cubic Ag₂O (space group Pn3̄m, no. 224) by DFT (PBE) (remark: doubtful) → polycrystalline shear modulus in the Voigt-Reuss-Hill approximation 1.00 GPa, Hill-averaged Young's modulus 2.97 GPa, elastic tensor component C11 72.34 GPa, elastic tensor component C12 69.10 GPa, elastic tensor component C44 0.71 GPa, VRH Poisson's ratio 0.493
ordered GaSb₀.₅P₀.₅ (space group P4̄m2, no. 115) by DFT (PBE) → GaSb–GaP mixing energy (F4̄3m endmembers as reference) 67.20 meV atom⁻¹
Bi₂Sb₂SeTe₅ (space group Pm, no. 6) by r2SCAN+D3(BJ) → volume per atom 32.9 Å3/atom
zinc-blende CdO by DFT (PBEsol) → volume per atom 16.3 Å3/atom; vs observed: CdO (Fm-3m): volume = 12.95 Å³/atom (diffraction)
LaCuSi (space group P6₃/mmc, no. 194), As incorporated on the Si sublattice, 1 in 8 by DFT (PBE) → density of states within about 0.4 eV of the Fermi energy 0.563 states/eV per atom
LuScSiGeO₇ (space group P1, no. 1) by r2SCAN meta-GGA (remark: doubtful: it includes the strain energy of another functional's geometry) → formation energy per atom -3.12 eV/atom
WGeSi (space group Fmm2), neutral Si-on-Ge antisite (next to 1 Ge, 4 Si and 5 W), 27-atom cell by DFT (PBE) → density of states within about 0.4 eV of the Fermi energy 0.208 states/eV per atom
Mg₃P₂ (space group Pn3̄m, no. 224), (111) face, 3.5 Å film by r2SCAN meta-GGA → IP 4.34 eV
TlGaS2 (space group P3m1) by HSE06@PBE → calculated minimum direct energy gap 0.959 eV; vs observed: TlGaS2 (monoclinic, C2/c): smallest direct gap = 2.62 eV (single crystal, low temperature, exciton peak plus estimated exciton binding energy, exciton absorption)
Ga2AlAsSb2 (space group P3m1) by DFT-LDA (remark: doubtful: it includes the strain energy of another functional's geometry) → formation energy per atom -0.18 eV/atom
PbC₂O₄ (space group P1̄, no. 2), N incorporated on the C sublattice (site 1 of 2), 1 in 8 by HSE06@PBE → calculated E_LUMO − E_HOMO 2.094 eV, net magnetic moment of the simulation cell (spin only) 1 Bohr magnetons, highest spin moment of any atom 0.157 Bohr magnetons
IrAl₅Cu (space group P6̄m2, no. 187), Au incorporated on the Al sublattice (site 6 of 6), 3.33% Au by DFT (PBEsol) → density of states within about 0.4 eV of the Fermi energy 0.374 states/eV per atom